Computed values

With optB86b-vdW, we obtain for hexagonal GaPtMn a unit-cell parameter a of 4.321 angstrom and a c-axis lattice parameter of 5.471 angstrom. Experimentally, it has a = 4.334, c = 5.583 Å (single crystal, 300 K, single-crystal X-ray diffraction).
Calculations on dicopper antimonide (P4/nmm) with PBE yield a unit-cell parameter a of 4.038 angstrom and a c-axis lattice parameter of 6.130 angstrom. When Cu2Sb (P4/nmm) is measured, a = 3.99, c = 6.09 Å (Cu2Sb type).
With BLYP, we obtain for chalcopyrite ZnGeAs2 (I-42d) a unit-cell parameter a of 5.869 angstrom and a c-axis lattice parameter of 11.599 angstrom. When it is measured, a = 5.672, c = 11.153 Å (chalcopyrite, 298 K).
Calculations on MgTe2O5 (Pbcn) with B3LYP yield a unit-cell parameter a of 7.420 angstrom, a b-axis lattice constant of 10.831 angstrom and a c-axis lattice parameter of 6.051 angstrom. Experiment gives it a = 7.239, b = 10.658, c = 5.988 Å (295 K, diffraction, on the paper's own axes).